1. triclinic HgCa$_{2}$Te$_{4}$O$_{10}$Cl$_{2}$ (#2): r2SCAN volume 18 Å³ per atom
2. triclinic C$_{8}$H$_{12}$CuN$_{18}$O$_{6}$ (#2): r2SCAN+rVV10 volume 10 Å³ per atom [measured: volume 9.85 Å³/atom (100 K, diffraction)]
3. tetragonal SnAlSe$_{2}$ (#140): r2SCAN+rVV10 volume 26 Å³ per atom
4. Pu3O5N (C2/c): r2SCAN+U volume 13 Å³ per atom
5. rhombohedral Ga$_{2}$Pd$_{2}$Mg$_{2}$Ba (#166): r2SCAN volume 22 Å³ per atom
6. IBr3Cl (P1): r2SCAN+rVV10 volume 34 Å³ per atom
7. Sr2YNi2AlO7 (Ima2): r2SCAN+U volume 13 Å³ per atom
8. Ra3CaF8 (I4/mmm): r2SCAN volume 19 Å³ per atom
9. hexagonal Sr$_{5}$Sb$_{3}$Br (#193): r2SCAN+rVV10 volume 33 Å³ per atom
10. Sr5Ca2Zn (Pbam): r2SCAN volume 46 Å³ per atom
11. triclinic C$_{12}$H$_{11}$ClN$_{4}$O$_{4}$ (#2): r2SCAN+rVV10 volume 10 Å³ per atom
12. rhombohedral CdMg$_{3}$Sr$_{2}$ (#166): r2SCAN volume 30 Å³ per atom
13. monoclinic CaK$_{2}$Cl$_{6}$ (#12): r2SCAN+rVV10 volume 28 Å³ per atom
14. KPbPu2Cl8 (P2/m): r2SCAN+U volume 33 Å³ per atom
15. Ca2NiRh4Sb3 (P-4m2): r2SCAN volume 20 Å³ per atom
16. Sr2As2S5 (Pca21): r2SCAN volume 25 Å³ per atom
17. cubic Zn$_{2}$MgCe (#225): r2SCAN volume 21 Å³ per atom [measured: volume 21.77 Å³/atom (295 K, diffraction)]
18. rhombohedral Mn$_{3}$Y$_{3}$S$_{8}$ (#166): r2SCAN volume 23 Å³ per atom
19. triclinic Ni$_{2}$CuAsO$_{6}$ (#1): r2SCAN+U volume 10 Å³ per atom
20. LaAu2Sn2 (P21/m): r2SCAN volume 25 Å³ per atom
21. monoclinic BiPd$_{6}$Ba$_{2}$Te (#12): r2SCAN+rVV10 volume 24 Å³ per atom
22. orthorhombic GaFeSr$_{2}$O$_{5}$ (#36): r2SCAN+U volume 13 Å³ per atom
23. Ni3OF5 (Amm2): r2SCAN+U volume 11 Å³ per atom
24. hexagonal IrHfGe (#189): r2SCAN volume 17 Å³ per atom
25. rhombohedral Zn$_{17}$MgLa (#160): r2SCAN volume 16 Å³ per atom
26. trigonal Ce$_{2}$PICl (#156): r2SCAN+rVV10 volume 31 Å³ per atom
27. rhombohedral NpTm$_{3}$K$_{3}$S$_{8}$ (#166): r2SCAN+rVV10 volume 26 Å³ per atom
28. orthorhombic SnSrS$_{2}$ (#31): r2SCAN+rVV10 volume 26 Å³ per atom
29. Ti5In4Al (P4/mmm): r2SCAN volume 19 Å³ per atom
30. monoclinic Zr$_{2}$HfSc$_{3}$N$_{6}$ (#12): r2SCAN volume 12 Å³ per atom
31. orthorhombic GaCa$_{3}$As$_{3}$ (#62): r2SCAN volume 25 Å³ per atom
32. orthorhombic Y$_{3}$EuSe$_{4}$ (#47): r2SCAN volume 25 Å³ per atom